WAgGa (space group #129) by PET-MAD-S 1.6 (machine-learned potential) => lowest Γ-point phonon frequency excluding acoustic modes (imaginary reported as negative) 62.35 cm⁻¹
Ta2O5 (space group #59) by DD-RSH-CAM => calculated minimum direct band gap 4.958 eV [expt.: Ta2O5 (Amm2): band gap = 4.0 eV (powder, diffuse reflectance)]
B3PAsSb (space group #156), at 4 GPa by HSE06 => average volume per atom 13.9 Å³/atom
YScV2O8 (space group #82), +1.5% (001) biaxial strain by r2SCAN => lowest Γ-point phonon frequency excluding acoustic modes (imaginary reported as negative) 157.7 cm⁻¹, one-third of the trace of the high-frequency dielectric tensor 5.057, n_∞ (orientational average) 2.249, birefringence (n_e − n_o) -0.125
InGa3Te3Se (space group #156), +1.5% (0001) biaxial strain by HSE06+D3 => calculated minimum direct band gap 0.959 eV, E(ε) − E(0) 3.640 meV atom⁻¹, average in-plane normal stress (+ tensile, − compressive) 1.241 GPa
Na2TaBiO6 (space group #146) by r2SCAN (remark: without LO-TO splitting) => highest optical phonon frequency at Γ 827 cm⁻¹
Zr3Mo2 (space group R-3m) by PBEsol (remark: doubtful) => in-plane Drude plasma frequency 3.623 eV
Hf2As2Se (space group #164) by r2SCAN => density ρ 8.545 g/cm^3, nearest-neighbor distance averaged over all atoms 2.699 Å, unit-cell parameter a 4.225 Å, c lattice constant 7.363 Å, average distance from the As site to its 4 nearest neighbors 2.653 Å
Ti4CoPd (space group Cmmm) by PBEsol => average volume per atom 14.7 Å³/atom
InBiO4 (space group Cmmm), -0.75% biaxial strain in the (001) plane by PBEsol => average volume per atom 13.3 Å³/atom
Li4HgP2 (space group #166) by HSE06 => calculated minimum direct band gap 2.164 eV
ordered ZnSe0.25Te0.75 (space group #156) by HSE06 => calculated minimum direct band gap 1.554 eV, directionally averaged hole effective mass (harmonic mean) 0.286 m_e, polycrystalline shear modulus in the Voigt-Reuss-Hill approximation 24.48 GPa, VRH Young's modulus 63.14 GPa, elastic tensor component C11 84.28 GPa, elastic tensor component C12 36.17 GPa